Computed values

PrOs₂B₂ in Fddd by r2SCAN meta-GGA → cell volume per atom 15.2 Å^3/atom
V2RuB2 in P4/mbm by r2SCAN meta-GGA → cell volume per atom 9.9 Å^3/atom
KNaYF5 in C2/c by r2SCAN meta-GGA → cell volume per atom 18.4 Å^3/atom
Ba6PdPtIn in P312 by r2SCAN meta-GGA → cell volume per atom 48.7 Å^3/atom
LiCdF₄ in P1̄ by r2SCAN meta-GGA → cell volume per atom 11.9 Å^3/atom
Mg₂Pd₅ZnSi₂ in P4/mbm by r2SCAN meta-GGA → cell volume per atom 15.4 Å^3/atom
In₂BiSb in I4̄2d by r2SCAN+rVV10 → cell volume per atom 36.2 Å^3/atom
Sr₆Bi₃O in Cmc2₁ by r2SCAN+rVV10 → cell volume per atom 39.1 Å^3/atom
SrAgBi₂ in P4/nmm by r2SCAN+rVV10 → cell volume per atom 29.0 Å^3/atom
SrCa₂F₇ in Cm by r2SCAN meta-GGA → cell volume per atom 13.3 Å^3/atom
Ca₂AuGa₅ in Cmcm by r2SCAN meta-GGA → cell volume per atom 20.3 Å^3/atom
Rb3LiCo2Br8 in P-3m1 by r2SCAN+U+rVV10 → cell volume per atom 32.2 Å^3/atom
K₄BeP₂ in R3̄m by r2SCAN+rVV10 → cell volume per atom 31.6 Å^3/atom [experiment: volume = 32.36 Å³/atom (diffraction)]
CsMn2P6O18 in P-1 by r2SCAN+U → cell volume per atom 14.6 Å^3/atom
C₁₂H₁₂AgN₃O₃S in P1̄ by r2SCAN+rVV10 → cell volume per atom 10.1 Å^3/atom
Ca2Au4InGe3 in P-4m2 by r2SCAN meta-GGA → cell volume per atom 21.2 Å^3/atom
Tl₂Ag₂SnTe₄ in Fmm2 by r2SCAN+rVV10 → cell volume per atom 30.7 Å^3/atom
Cu₁₁Ga₉ in P2/m by r2SCAN meta-GGA → cell volume per atom 13.7 Å^3/atom
VPd₆Zn₅ in Cmmm by r2SCAN meta-GGA → cell volume per atom 14.1 Å^3/atom
Bi₂₅O₃₈ in P1 by r2SCAN meta-GGA → cell volume per atom 17.4 Å^3/atom
Ca₃Al₈ in Immm by r2SCAN meta-GGA → cell volume per atom 22.5 Å^3/atom
Hf4Fe3Ni in Pmmm by r2SCAN meta-GGA → cell volume per atom 15.7 Å^3/atom
AgAuBi₆ in R3̄ by r2SCAN+rVV10 → cell volume per atom 28.6 Å^3/atom
GaV₂O₆ in P4₂nm by r2SCAN+U → cell volume per atom 9.8 Å^3/atom